According to r²SCAN+rVV10, MoZnO2F4 (Pmn2_1, no. 31) has a volume of 13.3 Å³/atom.
At the r2SCAN level, Ta2Fe3Co4Pd9 (P4/mmm) shows a volume of 13.8 Å³/atom.
According to r2SCAN, Ta2ZrO7 (Cm, no. 8) has a volume of 14.2 Å³/atom.
At the r2SCAN level, Li2GeO3 (Cmc21) shows a volume of 10.6 Å³/atom. In the lab, Li2GeO3 (Cmc21) shows a volume of 10.66 Å³/atom (diffraction).
According to r2SCAN, AcP (P63/mmc) has a volume of 31.9 Å³/atom.
According to r2SCAN, LaBa2O3 (Immm, no. 71) has a volume of 19.6 Å³/atom.
At the r²SCAN+rVV10 level, Zr3C (P-3m1, no. 164) shows a volume of 18.9 Å³/atom.
At the r2SCAN level, HgLi2SiC2 (I-42d, no. 122) shows a volume of 10.8 Å³/atom.
At the r2SCAN level, Pd2RuZr3Er3 (P-62m, no. 189) shows a volume of 22.1 Å³/atom.
According to r2SCAN, γ-CuI has a volume of 27.3 Å³/atom. Measurements on it find a volume of 27.74 Å³/atom (diffraction).
At the r2SCAN level, Sn2AlLiF12 (P-1, no. 2) shows a volume of 12.4 Å³/atom.
At the r2SCAN level, Mo4BiBa5O8F21 (P1, no. 1) shows a volume of 15.1 Å³/atom.
According to r2SCAN, TiMgN2 (Pmc2_1, no. 26) has a volume of 11.4 Å³/atom.
At the r²SCAN+rVV10 level, BiNaS2 (R-3m, no. 166) shows a volume of 23.5 Å³/atom.
According to r2SCAN, Mo36B36H (I-4m2, no. 119) (no spin) has a volume of 10.2 Å³/atom.
According to PBEsol, SnCa (Cmcm, no. 63) has a volume of 29.3 Å³/atom.
According to r²SCAN+rVV10, AgNdLi2OTeS (Pmmn, no. 59) has a volume of 19.1 Å³/atom.
At the r2SCAN level, La2O4 (P-1, no. 2) shows a volume of 18.2 Å³/atom.
At the r²SCAN+rVV10 level, BaGa2Te4 (Fddd) shows a volume of 35.2 Å³/atom.
At the r2SCAN level, GaZrNbO6 (P321) shows a volume of 11.2 Å³/atom.
At the r2SCAN level, SnCs4Te3Se (Pnma, no. 62) shows a volume of 51.4 Å³/atom.
At the r²SCAN+rVV10 level, TlIn2Ga2O10As (P-1, no. 2) shows a volume of 12.8 Å³/atom.
According to r2SCAN, PdNiTa8 (P4/mmm, no. 123) has a volume of 17.0 Å³/atom.
According to r2SCAN, RbZn3GaS5 (P2221) has a volume of 21.6 Å³/atom.